Calculated properties

Crystal  Space group  Theory  Result  observed
Ti  Im-3m  PBEsol+SOC  volume 16.5 Å³ per atom  volume 17.68 Å³/atom (298 K, diffraction)
orthorhombic O₈Sn₃Ti  Immm  HSEsol  computed smallest direct gap 3.321 eV  -